Calculated properties

## Co2O2(SO4)·3H2O [#9], pH: 0
a Pourbaix diagram (r2SCAN+rVV10, with tabulated energies of ions and oxides) results
aqueous decomposition free energy ΔG_pbx at 1.23 V and pH 0: 0.13 eV per atom
dissolved plus gaseous atom fraction on an O- and H-free basis (pH = 0, E = 1.23 V): 100 %
volume ratio of oxygen-containing solid products to the parent phase at pH 0 and 1.23 V: 0.0